Simulation summary

Q: What does the RPA on the volume (on r2SCAN's orbitals) give for HfPdH (hafnium palladium hydride) (P4/nmm)?
A: The V<sub>RPA</sub> is 12.54 Å³/atom.

Task: estimate the the RPA on the volume (on r2SCAN's orbitals) result for silicon pyrophosphate (P2<sub>1</sub>/c).
Answer: V<sub>RPA</sub> 9.42 Å³/atom
In experiments on SiP2O7 (P63), the volume is 11.48 Å³/atom (diffraction).

Q: What does the RPA on the volume (on r2SCAN's orbitals) give for MgHg2Se3 (Imm2)?
A: The V<sub>RPA</sub> is 27.88 Å³/atom.

Q: What does the RPA on the volume (on r2SCAN's orbitals) give for Li<sub>2</sub>HfWO<sub>6</sub> (lithium hafnium tungsten oxide) (R3)?
A: The V<sub>RPA</sub> is 10.53 Å³/atom.